DFT results

With HSE06@PBE, we obtain for InTe [R3m] a calculated bandgap of 0.71 eV. In experiments on InTe (tetragonal TlSe-type, I4/mcm), the band gap is 0.4 eV (77 K, scanning tunnelling spectroscopy).
With HSEsol, we obtain for cubic SrTiO₃ [Pm-3m] a calculated bandgap of 3.23 eV. Experiment gives it a band gap of 3.2 eV (cubic perovskite).